DFT results

CuPt-ordered Ga<sub>0.5</sub>Al<sub>0.5</sub>As, (11-20) face | r2SCAN+rVV10 | semilocal electron affinity 3.85 eV | semilocal ionisation energy 5.36 eV
PrIrGe in Pnma, (101) face | r²SCAN (remark: on (101), C next to Pr, H to Ir and Pr) | barrier to splitting gaseous CH4 in r2SCAN 0.583 eV | transition-state energy for splitting CH4 in r2SCAN 0.58 eV
Sc<sub>16</sub>MgCo<sub>24</sub>Ir<sub>7</sub> in C2/m | r²SCAN | shear modulus 53 GPa | Young's modulus 143 GPa
ScZr<sub>5</sub>N<sub>4</sub> in C2/m | r²SCAN | net moment 0.00 μB/atom
Sc<sub>3</sub>IrO<sub>6</sub> in R-3, (0001) face | r²SCAN | surface energy 1.43 J/m2
LiBa<sub>2</sub>OsO<sub>6</sub> in Fm-3m | r²SCAN | bulk modulus 95 GPa
cubic zirconia, spin-paired calculation | r²SCAN | volume 11.0 Å³/atom; vs experiment: ZrO2 (Fm-3m): volume = 10.99 Å³/atom (diffraction)
CaCu<sub>9</sub>Ga<sub>4</sub> in I4/mcm | r²SCAN | calculated band gap 0.00 eV
Sc<sub>3</sub>Zr<sub>5</sub>N<sub>8</sub> in R-3m, chlorine interstitial defect (Cl<sub>i</sub>) | r²SCAN | change of the cell's net moment with one Cl atom added 0.00 μB
ScAlSi in Cmcm | r²SCAN | density 3.22 g/cm³ | energy above competing phases 11 meV/atom | cohesive energy 4.71 eV/atom | states at Fermi level 0.30 per eV per atom
Mn3Ga4 in C2/m | r²SCAN | shear modulus 39 GPa | Young's modulus 100 GPa
beta-tellurium trioxide | evGW0 from r2SCAN | least direct gap by evGW0 3.73 eV
Y3Ni6Ge2 in Im-3m | r2SCAN, at 300 K with vibrations | volume at 300 K with vibrations by r2SCAN 15.75 Å³ per atom
Ag<sub>2</sub>RuBr<sub>6</sub> in R-3 | r2SCAN+rVV10 | volume 26.0 Å³/atom
HgGeN<sub>2</sub> in Pna2<sub>1</sub> | HSE06 with spin-orbit coupling where it matters, over all directions | mean electron mass 0.14 m_e
UCo2Ge2 in C2/m | r²SCAN | energy of formation -0.34 eV/atom
ruthenium sesquisilicide in Pbcn | r²SCAN | density 6.93 g/cm³ | energy above competing phases -20 meV/atom | cohesive energy 5.94 eV/atom; vs experiment: density = 6.96 g/cm³ (orthorhombic Ru2Ge3 type, X-ray density)
PbTeSe<sub>3</sub> in P2<sub>1</sub>/c, neutral missing selenium atom (VSe) | r2SCAN+rVV10 | change of the net moment by a vacancy 0.00 μB
Sc<sub>4</sub>AlN<sub>3</sub> in P6<sub>3</sub>/mmc | r²SCAN | energy of formation -1.73 eV/atom
Cu2CdGeTeS3 in Cm | r²SCAN | energy of the cheapest swap of two unlike atoms 0.32 eV
ordered Mg<sub>0.8</sub>Zn<sub>0.2</sub>Se in R3m, neutral missing zinc atom (VZn), zinc chemical potential at its upper limit | r²SCAN | defect formation energy 3.97 eV
Ba<sub>2</sub>Sr<sub>2</sub>As<sub>2</sub>O in I4/mmm, (001) face | r²SCAN | surface energy 0.39 J/m2
Ba3AlO in Pm-3m | r²SCAN | net moment 0.15 μB/atom
scheelite scandium vanadate | PBE0 | calculated band gap 4.88 eV; vs experiment: ScVO4 (I41/amd): optical gap = 3.49 eV (77 K, lowest band of the luminescence excitation spectrum)